Calculated properties

With DFT-PBEsol, we obtain for L12 HfPt3 (Pm-3m) a V/N of 15.8 Å³/atom. As measured, HfPt3 (P63/mmc) has a volume of 15.83 Å³/atom (diffraction).
With DFT-HSE06, we obtain for β-cristobalite SiO2 (I-42d, no. 122) (+1.5% isotropic strain within the (100) plane) a V/N of 16.1 Å³/atom. As measured, unstrained SiO2 (P3221) has a volume of 13.03 Å³/atom (diffraction).
With DFT-r2SCAN, we obtain for the Ag-Rh compound Ag2Rh5 (I4/mmm, no. 139) (uniaxially strained by +3% along [001]) an a-axis lattice constant of 2.698 Å, a cell length c of 28.61 Å, a density of 11.65 g cm⁻³, a mean nearest-neighbour distance of 2.672 Å, a min. Ag–1NN distance of 2.698 Å and a maximum distance from Ag to its first-shell neighbors of 3.011 Å.
Calculations on Cu3Au-type VIr3 with optB88-vdW (remark: without LO-TO splitting) yield an ω_max(Γ) of 176 1/cm.
Calculations on the Sc-Zn compound ScZn2 (P6/mmm, no. 191) (-1% isotropic strain within the (0001) plane) with DFT-r2SCAN yield an electronic DOS in a window of about ±0.2 eV centered on the Fermi energy of 0.575 states/eV per atom, a mean Fermi speed of 5.385 10⁵ m/s, an E_strain of 2.137 meV atom⁻¹ and a half-trace of the in-plane stress tensor (compression negative) of -2.167 GPa.
With DFT-r2SCAN, we obtain for the scandium platinum silicide ScPt2Si2 (I4/mmm, no. 139) (cell parameters taken from ScNi2Si2) an electronic DOS in a window of about ±0.2 eV centered on the Fermi energy of 0.380 states/eV per atom.
Calculations on In3AlP2Sb2 (Pmm2, no. 25) with optPBE-vdW yield a formation energy from the elements of -0.18 eV atom⁻¹.
Calculations on the Ca-Mg compound Ca5Mg (P4/mmm, no. 123) with HSEsol yield a calculated bandgap of 0.00 eV.